formula, space group, case, method, result, expt.
MnP-type NiSi, Pnma, at 1.5 GPa, PBEsol, lattice constant a 5.102 Å; lattice constant b 3.349 Å; lattice constant c 5.484 Å; density 6.152 g/cm³; mean distance to the nearest neighbour 2.261 Å, "NiSi (B31 (MnP type), Pnma) at ambient pressure: density 5.86 g/cm³; NiSi (Pnma): a = 5.173, b = 3.338, c = 5.605 Å (diffraction, on the paper's own axes)"
Ba1 Nb3 O6, R3m, -, PBEsol, lattice constant a 12.15 Å; lattice constant c 2.854 Å; density 6.996 g/cm³; mean distance to the nearest neighbour 2.117 Å, "a = 11.433, c = 3.495 Å (diffraction)"
IGZO (InGaZnO₄), R3m, [1-100] axis strained uniaxially by -0.75%, PBE, lattice constant a 3.344 Å; lattice constant c 26.21 Å; density 6.129 g/cm³; mean distance to the nearest neighbour 2.009 Å; shortest distance from Zn to its first shell of neighbours 2.000 Å; longest distance from Zn to its first shell of neighbours 2.022 Å, "InGaZnO4 (R-3m): density 6.1 g/cm³ (single crystal, epitaxial film, X-ray reflectivity)"
Cd2SSe, P-4m2, -, PBE, lattice constant a 4.291 Å; lattice constant c 12.12 Å; density 4.998 g/cm³; mean distance to the nearest neighbour 2.616 Å; shortest distance from S to its first shell of neighbours 2.582 Å; longest distance from S to its first shell of neighbours 2.584 Å, -
Al2 La1 O6 Y1, P4/mmm, [001] axis strained uniaxially by +0.8%, PBEsol, lattice constant a 5.261 Å; lattice constant c 3.748 Å; density 6.047 g/cm³; mean distance to the nearest neighbour 2.016 Å; shortest distance from Al to its first shell of neighbours 1.860 Å; longest distance from Al to its first shell of neighbours 1.874 Å, -
ruthenium tetraboride (RuB₄), Pnnm, [100] axis strained uniaxially by +1.2%, PBE, lattice constant a 4.814 Å; lattice constant b 5.529 Å; lattice constant c 3.110 Å; density 5.789 g/cm³; mean distance to the nearest neighbour 1.807 Å; shortest distance from B to its first shell of neighbours 1.730 Å, -
La1 O1 S1, Cmce, [100] axis strained uniaxially by -0.75%, PBEsol, lattice constant a 13.06 Å; lattice constant b 5.881 Å; lattice constant c 5.876 Å; density 5.503 g/cm³; mean distance to the nearest neighbour 2.281 Å; shortest distance from La to its first shell of neighbours 2.367 Å, "La1 O1 S1 (Cmce): a = 13.215, b = 5.943, c = 5.938 Å (diffraction, on the paper's own axes)"
Rb6BiAs, P4/mmm, -, PBE, lattice constant a 6.269 Å; lattice constant c 8.952 Å; density 3.760 g/cm³; mean distance to the nearest neighbour 3.825 Å; shortest distance from Rb to its first shell of neighbours 3.797 Å; longest distance from Rb to its first shell of neighbours 4.665 Å, -
Bi4 Ge1 Sn1 Te8, -, sheet, r2SCAN, lattice constant a 4.363 Å; lattice constant b 7.561 Å; mean distance to the nearest neighbour 3.029 Å; height between the outermost atoms 11.49 Å, -
V1 W2, Fmmm, ε_biax = -0.8% in the (001) plane, PBEsol, lattice constant a 3.074 Å; lattice constant b 4.393 Å; lattice constant c 13.08 Å; density 15.74 g/cm³; mean distance to the nearest neighbour 2.634 Å; shortest distance from W to its first shell of neighbours 2.634 Å, -
Al2 In1 Ni1, P2/m, ε_biax = -1.2% in the (001) plane, PBE, lattice constant a 5.226 Å; lattice constant b 3.003 Å; lattice constant c 8.694 Å; density 5.649 g/cm³; mean distance to the nearest neighbour 2.635 Å; shortest distance from In to its first shell of neighbours 2.606 Å, -
Laves phase RbBi₂, -, -, r2SCAN, lattice constant a 9.643 Å; density 7.459 g/cm³; mean distance to the nearest neighbour 3.605 Å, a = 9.609 Å (C15)
NaLiTaNbO6, R3, -1.6% biaxial strain in the (0001) plane, PBE, lattice constant a 5.302 Å; lattice constant c 14.08 Å; density 5.809 g/cm³; mean distance to the nearest neighbour 1.968 Å; shortest distance from Li to its first shell of neighbours 2.163 Å; longest distance from Li to its first shell of neighbours 2.236 Å, -
Ge1 O12 Si2 Sn3, P2, under an applied pressure of 5 GPa, PBE, lattice constant a 5.821 Å; lattice constant b 4.977 Å; lattice constant c 8.202 Å; density 4.758 g/cm³; mean distance to the nearest neighbour 1.747 Å; shortest distance from Ge to its first shell of neighbours 1.762 Å, -
InGaNAs, R3m, -1% biaxial strain in the (0001) plane, PBE, lattice constant a 3.774 Å; lattice constant c 18.87 Å; density 5.852 g/cm³; mean distance to the nearest neighbour 2.150 Å; shortest distance from As to its first shell of neighbours 2.402 Å; longest distance from As to its first shell of neighbours 2.670 Å, -
In1 N1 O4, P3₂21, [11-20] axis strained uniaxially by -1%, PBE, lattice constant a 4.432 Å; lattice constant c 11.06 Å; density 5.139 g/cm³; mean distance to the nearest neighbour 1.520 Å; shortest distance from N to its first shell of neighbours 1.376 Å; longest distance from N to its first shell of neighbours 1.397 Å, -
KLaHf2O6, Fm-3m, at 6 GPa, r2SCAN, lattice constant a 8.134 Å; density 7.788 g/cm³; mean distance to the nearest neighbour 2.202 Å; shortest distance from O to its first shell of neighbours 2.033 Å; longest distance from O to its first shell of neighbours 2.033 Å; change in volume -3.069 %, -
Cd1 S1 Sn1 Te1, Pmn2₁, -, rev-vdW-DF2, lattice constant a 4.279 Å; lattice constant b 11.89 Å; lattice constant c 4.830 Å; density 5.280 g/cm³; mean distance to the nearest neighbour 2.722 Å, -
In1 Pd2 Sr2, C2/c, ε_biax = +1.5% in the (100) plane, r2SCAN, lattice constant a 10.34 Å; lattice constant b 6.146 Å; lattice constant c 8.492 Å; density 6.382 g/cm³; mean distance to the nearest neighbour 2.941 Å; shortest distance from In to its first shell of neighbours 2.774 Å, "In1 Pd2 Sr2 (C2/c): a = 10.487, b = 6.035, c = 8.306 Å (Crystal structure determination, on the paper's own axes)"
NbWO4, Cmmm, -, PBEsol, lattice constant a 6.982 Å; lattice constant b 7.043 Å; lattice constant c 2.765 Å; density 8.323 g/cm³; mean distance to the nearest neighbour 1.991 Å, -
K2NiF4-type strontium orthotitanate, -, -, r2SCAN, lattice constant a 3.894 Å; lattice constant c 12.61 Å; density 4.985 g/cm³; mean distance to the nearest neighbour 2.112 Å; shortest distance from O to its first shell of neighbours 1.947 Å; longest distance from O to its first shell of neighbours 1.991 Å, "a = 3.886, c = 12.597 Å (K2NiF4 type), density 4.7 g/cm³"
Sc2InAl2N5, R-3m, -, PBE, lattice constant a 3.104 Å; lattice constant c 38.10 Å; density 5.151 g/cm³; mean distance to the nearest neighbour 2.166 Å; shortest distance from Sc to its first shell of neighbours 2.227 Å; longest distance from Sc to its first shell of neighbours 2.228 Å, -
SnSi5Ge6, Pmm2, +1.5% uniaxial strain along [010], PBEsol, lattice constant a 3.987 Å; lattice constant b 12.18 Å; lattice constant c 5.597 Å; density 4.246 g/cm³; mean distance to the nearest neighbour 2.428 Å; shortest distance from Ge to its first shell of neighbours 2.404 Å, -
Cd1 Cs2 O6 Se2, R-3m, ε_biax = -0.75% in the (10-10) plane, LDA, lattice constant a 5.768 Å; lattice constant c 20.01 Å; density 5.500 g/cm³; mean distance to the nearest neighbour 2.005 Å; shortest distance from Cd to its first shell of neighbours 2.297 Å; longest distance from Cd to its first shell of neighbours 2.311 Å, "unstrained Cd1 Cs2 O6 Se2 (R-3m): a = 5.825, c = 20.801 Å (298 K, diffraction)"